Simulation summary

r²SCAN gives rhombohedral CaY2ZrO6 in R3 a calculated widest gap in the density of states around EF of 5.181 eV and a calculated highest occupied to lowest unoccupied eigenvalue gap of 5.181 eV.

HSE predicts that germanium incorporated on the zinc sublattice (Ge_Zn) in cubic ZnS (1/16 substitution) has a calculated widest gap in the density of states around EF of 2.223 eV and a calculated highest occupied to lowest unoccupied eigenvalue gap of 2.223 eV. Measurements on undoped ZnS (cubic, F-43m) find a band gap of 3.68 eV (298 K).

HSE predicts that selenium incorporated on the bismuth sublattice (Se_Bi) in tetragonal SrZnBiF in P4/nmm (1/8 substitution) has a calculated widest gap in the density of states around EF of 0.285 eV and a calculated highest occupied to lowest unoccupied eigenvalue gap of 0.000 eV.

HSE predicts that a neutral Tl-on-Al antisite in NaTl2AlF6 in Fm-3m (40-atom cell) has a calculated widest gap in the density of states around EF of 4.665 eV and a calculated highest occupied to lowest unoccupied eigenvalue gap of 4.665 eV.

HSE gives monoclinic In2Ga2Al3N7 in Cm a calculated widest gap in the density of states around EF of 2.563 eV and a calculated highest occupied to lowest unoccupied eigenvalue gap of 2.563 eV.

vdW-DF-C09 predicts that Br substituting for O (6-fold site) in Ca2Ga2O5 in Ima2 (1 in 20) has a calculated widest gap in the density of states around EF of 2.117 eV and a calculated highest occupied to lowest unoccupied eigenvalue gap of 0.000 eV.

DD-RSH-CAM gives rhombohedral GaAl5PAs5 in R3 a calculated widest gap in the density of states around EF of 2.355 eV and a calculated highest occupied to lowest unoccupied eigenvalue gap of 2.355 eV.

HSEsol predicts that 24R-SiC in R3m has a calculated widest gap in the density of states around EF of 2.550 eV and a calculated highest occupied to lowest unoccupied eigenvalue gap of 2.550 eV. As measured, it has a band gap of 2.73 eV (24R).

GGA-PBEsol gives orthorhombic BaSrCdAs2 in Cmc21 a calculated widest gap in the density of states around EF of 0.582 eV and a calculated highest occupied to lowest unoccupied eigenvalue gap of 0.582 eV.

HSE gives sulfur incorporated on the selenium sublattice (S_Se) (next to 6 Ge) in monoclinic Sn2Ge5Se2Te5 in Cm (1/6 substitution) a calculated widest gap in the density of states around EF of 0.702 eV and a calculated highest occupied to lowest unoccupied eigenvalue gap of 0.702 eV.

PBEsol+SOC gives gamma-GaSe in R3m a calculated widest gap in the density of states around EF of 0.821 eV and a calculated highest occupied to lowest unoccupied eigenvalue gap of 0.821 eV. As measured, it has a band gap of 2.1 eV (Photoluminescence).

BLYP+D3 gives orthorhombic ordered Ga0.375Al0.625P in Amm2 a calculated widest gap in the density of states around EF of 1.791 eV and a calculated highest occupied to lowest unoccupied eigenvalue gap of 1.791 eV.

revM06 gives a neutral missing gallium atom (V_Ga) (site 1 of 4) in monoclinic Ga2Al2As3Sb in Cm (48-atom host supercell) (remark: doubtful) a calculated widest gap in the density of states around EF of 0.301 eV and a total spin moment ms of the cell of 1 μ_B.

r²SCAN+rVV10 gives monoclinic Na7PbLi8S8 in C2/m (two dopants in close proximity) a calculated widest gap in the density of states around EF of 1.782 eV and a calculated highest occupied to lowest unoccupied eigenvalue gap of 1.190 eV.

r²SCAN gives a neutral sulfur antisite on the tin site (S_Sn) (next to 2 S and 4 Te) in triclinic Sn3Ge3STe5 in P1 (24-atom host supercell) a calculated widest gap in the density of states around EF of 0.594 eV and a calculated highest occupied to lowest unoccupied eigenvalue gap of 0.105 eV.

RS-DDH predicts that orthorhombic GaAl3P3As in Amm2 has a calculated widest gap in the density of states around EF of 1.919 eV and a calculated highest occupied to lowest unoccupied eigenvalue gap of 1.919 eV.

LDA gives a neutral interstitial hydrogen atom (H_i) in monoclinic Sc4GaAl3N8 in Cm (32-atom host supercell) a calculated widest gap in the density of states around EF of 2.088 eV and a calculated highest occupied to lowest unoccupied eigenvalue gap of 0.000 eV.

HSE gives strontium incorporated on the calcium sublattice (Sr_Ca) in tetragonal CaCu2O4 in I41/a (1/4 substitution) a calculated widest gap in the density of states around EF of 2.188 eV and a calculated highest occupied to lowest unoccupied eigenvalue gap of 2.188 eV.

mTASK gives selenium incorporated on the oxygen sublattice (Se_O) (next to 2 Ba and 4 Sr) in monoclinic ordered Ba0.2Sr0.8O in C2/m (dopant: Se, 10%) a calculated widest gap in the density of states around EF of 4.779 eV and a calculated highest occupied to lowest unoccupied eigenvalue gap of 4.779 eV.

LDA predicts that vanadium incorporated on the niobium sublattice in a sheet of NbOBr2 (1/8 substitution) (remark: doubtful) has a calculated widest gap in the density of states around EF of 0.850 eV.

r²SCAN+SOC predicts that Bi substituting for Si in SiGe in Pmmn (1 in 16) has a calculated widest gap in the density of states around EF of 0.215 eV and a calculated highest occupied to lowest unoccupied eigenvalue gap of 0.000 eV. In experiments on Si0.5Ge0.5 (alloy, amorphous), the optical gap is 1.43 eV (film, hydrogenated a-Si,Ge:H, about 50 at.% Ge, magnetron sputtered, Tauc plot).

vdW-DF-cx predicts that Cu2Al2S3Se in C2 has a calculated widest gap in the density of states around EF of 1.825 eV and a calculated highest occupied to lowest unoccupied eigenvalue gap of 1.825 eV.

HSE gives In substituting for Ge (site 6 of 8) in Ge4Si3 in Cm (1 in 24) a calculated widest gap in the density of states around EF of 0.746 eV and a calculated highest occupied to lowest unoccupied eigenvalue gap of 0.000 eV.

HSE06+D3(BJ) gives Ge3As2P in C2/m a calculated widest gap in the density of states around EF of 0.989 eV and a calculated highest occupied to lowest unoccupied eigenvalue gap of 0.989 eV.

HSE gives lithium incorporated on the sodium sublattice (Li_Na) in monoclinic NaNiSO4F in C2/c (1/4 substitution) (remark: not the ground state) a calculated widest gap in the density of states around EF of 5.394 eV, a calculated highest occupied to lowest unoccupied eigenvalue gap of 5.394 eV, a total spin moment ms of the cell of 8 μ_B and a maximum site-projected spin moment of 1.785 μ_B.

r²SCAN gives silicon incorporated on the aluminum sublattice (Si_Al) (site 2 of 4) in tetragonal ordered Ga0.125Al0.875P in P-42m (1/14 substitution) a calculated widest gap in the density of states around EF of 1.703 eV and a calculated highest occupied to lowest unoccupied eigenvalue gap of 0.000 eV.

LAK predicts that aluminum incorporated on the tin sublattice (Al_Sn) in tetragonal SnS2 in I-42d (1/10 substitution) has a calculated widest gap in the density of states around EF of 2.589 eV and a calculated highest occupied to lowest unoccupied eigenvalue gap of 0.000 eV. In experiments on undoped SnS2 (hexagonal, P-3m1), the band gap is 2.3 eV.

PBE0-1/3 predicts that beryllium incorporated on the boron sublattice (Be_B) in tetragonal Mg3BN3 in P4/mmm (1/8 substitution) has a calculated widest gap in the density of states around EF of 1.855 eV, a calculated highest occupied to lowest unoccupied eigenvalue gap of 0.000 eV, a total spin moment ms of the cell of 1 μ_B and a maximum site-projected spin moment of 0.135 μ_B.

SOGGA gives cubic RbVN2 in Fd-3m a calculated widest gap in the density of states around EF of 0.566 eV and a calculated highest occupied to lowest unoccupied eigenvalue gap of 0.566 eV.

MS1 gives selenium incorporated on the oxygen sublattice (Se_O) (site 3 of 3) in C-type Lu2Si2O7 (1/28 substitution) a calculated widest gap in the density of states around EF of 4.227 eV and a calculated highest occupied to lowest unoccupied eigenvalue gap of 4.227 eV. As measured, undoped Lu2Si2O7 (C2/m) has an optical gap of 7.15 eV (10 K, exciton peak in synchrotron VUV luminescence excitation).

HSE predicts that kononovite (NaMgSO4F) has a calculated widest gap in the density of states around EF of 7.958 eV and a calculated highest occupied to lowest unoccupied eigenvalue gap of 7.958 eV.

HSE gives a neutral interstitial copper atom (Cu_i) in tetragonal ordered Ga0.2Al0.8Sb in I-4 (30-atom host supercell) (remark: doubtful: the moment doesn't fit the electron count, so bands are partly filled on this k-mesh) a calculated widest gap in the density of states around EF of 0.833 eV, a calculated highest occupied to lowest unoccupied eigenvalue gap of 0.000 eV, a total spin moment ms of the cell of 0.758 μ_B and a maximum site-projected spin moment of 0.116 μ_B. In experiments on Ga0.2Al0.8Sb (alloy, F-43m), the band gap is 1.49 eV (300 K, cast ingot, p-type 8.6e17 to 2.8e18 cm-3, optical).